o-Ni4B3: calculated and measured properties

Formation energy: calculated: optB86b-vdW -0.286 eV/atom; RPBE -0.264 eV/atom; B3LYP -0.16 eV/atom; BEEF-vdW -0.245 eV/atom; PBE0 -0.248 eV/atom; LAK -0.193 eV/atom; vdW-DF3-opt2 -0.281 eV/atom; DFT (r2SCAN) -0.283 eV/atom; hybrid DFT (HSE06) -0.245 eV/atom; DFT (LDA) -0.353 eV/atom; RPA, on the r2SCAN structure -0.19 eV/atom; DFT-PBEsol -0.344 eV/atom; DFT-PBE -0.283 eV/atom; vdW-DF-cx -0.316 eV/atom | lab: -179.1 kJ/mol, or -0.2652 eV/atom (formation enthalpy, orthorhombic, 298 K)
Density: calculated: DFT (r2SCAN) 7.72 g/cm³; DFT-PBEsol 7.77 g/cm³ | lab: 7.55 g/cm³ (o-Ni4B3, orthorhombic)
Volume: calculated: r2SCAN0 8 Å³/atom; DFT (r2SCAN) 8.21 Å³/atom; hybrid DFT (HSE06) 8.15 Å³/atom; revPBE+D3 8.08 Å³/atom; MACE-MPA-0 (a learned potential that was trained on PBE), at its own relaxed structure and not DFT's 8.33 Å³/atom; vdW-DF2 8.99 Å³/atom; MS2 8.18 Å³/atom; DFT (LDA) 7.93 Å³/atom; BEEF-vdW 8.53 Å³/atom; DFT-PBE 8.43 Å³/atom; r2SCAN+D3 8.1 Å³/atom; PBE0 8.13 Å³/atom; B3LYP 8.46 Å³/atom; DFT-PBEsol 8.158 Å³/atom | lab: 8.36 Å³/atom (diffraction)